Ag₈InSbBi₂ [P4̄m2, No. 115], superlattice period 1 + 1; PET-OMAD-S (machine-learned potential); volume: 20 Å³/atom
Al₂SeSCl₂ [Pm, No. 6]; rev-vdW-DF2; volume: 25 Å³/atom
galena (PbS) [Fm-3m]; SevenNet-0 (machine-learned potential); volume: 27 Å³/atom; vs expt.: volume 25.91 Å³/atom (150 K, diffraction)
YZn₂AlGa [P4/nmm, No. 129], superlattice period 1 + 1; PBEsol; volume: 18 Å³/atom